Computed values

Formula; Space group; Case; Method; Remark; Volume [Å³ per atom]; experiment
AgZnNbO4; I-4, #82; under biaxial strain of -1.5% in the (001) plane; r²SCAN; -; 16.3; -
Y5ScFe2O2; Amm2, #38; -; PBEsol; doubtful; 18.2; -
CSe2; P42/mnm; at 4 GPa; HSE06+D3; -; 23.5; -
Y4Hf3Zr3O18; Cm; at 2.5 GPa; BEEF-vdW; -; 14.2; -
NbS2; R-3m, #166; under biaxial strain of +1.2% in the (0001) plane; rVV10; -; 20.8; -
Mn3N2; I4/mmm; +1.5% uniaxial strain along [001]; PBEsol; not the ground state; 9.3; -
La5CoSn; P4/mmm, #123; under biaxial strain of -1.2% in the (001) plane; LDA; -; 26.8; -
Mg4LaAl3; P4/mmm, #123; -; HSE06; -; 24.1; -
Ru3Ag2Ni7; P3m1, #156; -; PBEsol; -; 12.3; -
YCuSi; P4/nmm; at 1.5 GPa; r²SCAN; -; 18.1; YCuSi (P63/mmc) at ambient pressure: volume = 18.49 Å³/atom (diffraction)
Cs2Li2RhO4; Immm, #71; under biaxial strain of +1% in the (001) plane; PBEsol; -; 15.9; -
Ag3AsSe4; P-43m, #215; -; rSCAN; -; 26.1; -
B1 YN; -; -1% [001] uniaxial strain; HSE06; -; 14.5; unstrained YN (Fm-3m): volume = 14.65 Å³/atom (diffraction)
AgCuHgSnTe4; I-4; +1.5% uniaxial strain along [100]; PBEsol; -; 31.2; -
Cd3Be5S4Se4; P3m1, #156; at 12 GPa; HSE06; -; 17.1; -
AgCd2InSe4; Cm, #8; -; PET-OMAD-S (machine-learned potential); -; 27.7; -